DFT results

Measurements on unstrained O2Si (P42/mnm) find an optical gap of 8.75 eV (single crystal, 290 K, optical absorption threshold). Within GW (G₀W₀@PBE), α-quartz O$_2$Si (+2% biaxial strain in the (0001) plane) is found to have a computed smallest direct gap of 8.971 eV.

Measurements on unstrained O3SrTi (Pm-3m) find a smallest direct gap of 3.85 eV (spectroscopic ellipsometry at room temperature). cubic O$_3$SrTi (space group Pm$\bar{3}$m) (-1% uniaxial strain along [001]) was studied in GW (G₀W₀@PBE), where its computed smallest direct gap equals 3.667 eV.

In$_4$S$_3$Te$_3$ (space group C2/m) was studied in DFT-LDA (remark: doubtful: it includes the strain energy of another functional's geometry), where its formation energy equals -0.40 eV/atom.

In experiments on SrSnO3 (Pnma), the volume is 13.07 Å³/atom (diffraction). the strontium tin oxide SrSnO$_3$ (space group Cmcm) was studied in r2SCAN meta-GGA, where its volume equals 13.3 Å³/atom.